First-principles data

r2SCAN+D3(BJ) gives LiAu2F4 (space group Fd-3m) (remark: doubtful: it includes the strain energy of another functional's geometry) a formation enthalpy of -1.18 eV per atom.
LDA gives a nanosheet of tungsten disulphide (+1% biaxial strain in its plane) a frequency of the lowest Γ-point optical mode (negative values denote imaginary frequencies) of 297.4 cm⁻¹.
r2SCAN predicts that Co2PdFe4 (space group I4mm) (-1.6% biaxial strain in the (110) plane) has a net spin moment of 2.17 Bohr magnetons per atom.
r2SCAN gives Li2Ta2Se3S (space group P3m1) a bulk modulus K of 79 GPa.
SCAN gives TeAsI (space group P3m1) a harmonic mean of the directional hole effective masses of 0.507 m0.
r2SCAN gives Hf2Ir3Ni3 (space group Pmmm) (+1.5% biaxial strain in the (010) plane) a DOS within ~0.2 eV of EF of 0.839 states/eV per atom, an E_strained − E_unstrained of 6.907 meV per atom and an avg. in-plane stress (+ = tension) of 5.123 GPa.
HSE06 gives NaBeP (space group P63/mmc) a calculated band gap Eg of 2.20 eV.
r2SCAN predicts that La2FeCoO6 (space group R-3) has a largest atomic spin magnetic moment of 3.934 Bohr magnetons and a median optical excitation energy of 4.291 eV.
DD-RSH-CAM gives PdO2F2 (space group P-1) (at 0.5 GPa) a calculated minimum direct band gap of 3.277 eV.
PBEsol+DMFT gives NbIr2Co (space group Cmcm) a long-time d-shell moment in the paramagnet (maximum over sites) of 0.179 Bohr magnetons, a max. d-shell μ_inst of 1.706 Bohr magnetons and a m*/m_band of 1.190.
r2SCAN predicts that PdCu4Ni2 (space group P-1) has a formation enthalpy of 0.01 eV per atom.
AM05 gives RhCu5 (space group C2/m) (remark: doubtful: it includes the strain energy of another functional's geometry) a formation enthalpy of 0.03 eV per atom.
r2SCAN predicts that Ta3W2Mo (space group Cmmm) (-0.5% biaxial strain in the (100) plane) (remark: doubtful) has an E_strained − E_unstrained of 0.656 meV per atom.
PBEsol predicts that Nb3TaVN5 (space group Cm) has a V/N of 10.2 Å³ per atom.
PET-OMat-S (machine-learned potential) predicts that BaCa3Ge4O12 (space group Pm) (-2.4% biaxial strain in the (100) plane) (remark: doubtful) has an E_strained − E_unstrained of 14.34 meV per atom and an avg. in-plane stress (+ = tension) of -8.826 GPa.
LDA gives Cd2ZnSe3 (space group P3m1) (on the lattice of Cd2ZnS3) a calculated minimum direct band gap of 0.663 eV. As measured, unstrained Cd2ZnSe3 (alloy, P63mc) has a band gap of 1.99 eV (295 K, photoluminescence).
MACE-MPA-0 (machine-learned potential) gives Ga4BAs3Sb2 (space group Cm) a shear modulus (VRH average) of 29.94 GPa, a VRH Young's modulus of 77.18 GPa, a Poisson's ratio (Voigt–Reuss–Hill average) of 0.289, an empirical Vickers hardness estimate of 4.521 GPa, a polycrystalline P-wave velocity of 4.353 km/s and an aggregate shear-wave velocity VS of 2.373 km/s.
PBEsol predicts that Lu2CN2O2 (space group P63/mmc) has an electron effective mass of 0.62 m0.
PET-OMat-S (machine-learned potential) gives U2NiAgSn2 (space group P-6m2) a C44 of 63.28 GPa, a Poisson's ratio (Voigt–Reuss–Hill average) of 0.299, a polycrystalline P-wave velocity of 3.586 km/s, an aggregate shear-wave velocity VS of 1.921 km/s and a θD^el of 232.1 K.
vdW-DF3-opt2 predicts that double perovskite strontium aluminum tantalate (+1% biaxial strain in the (110) plane) has an electron effective mass of 0.83 m0.
PET-OMat-S (machine-learned potential) gives TaMoRh8 (space group Cmmm) (-1% biaxial strain in the (001) plane) a V/N of 14.5 Å³ per atom.
PET-OMat-S (machine-learned potential) predicts that CoPdZnO4 (space group Imma) has a V/N of 10.8 Å³ per atom.
PBEsol gives AlB5N3P3 (space group Cm) a DOS within ~0.4 eV of EF of 0.137 states/eV per atom.
mBEEF gives Ag4In2SnSb (space group Pm) a DOS within ~0.2 eV of EF of 0.367 states/eV per atom.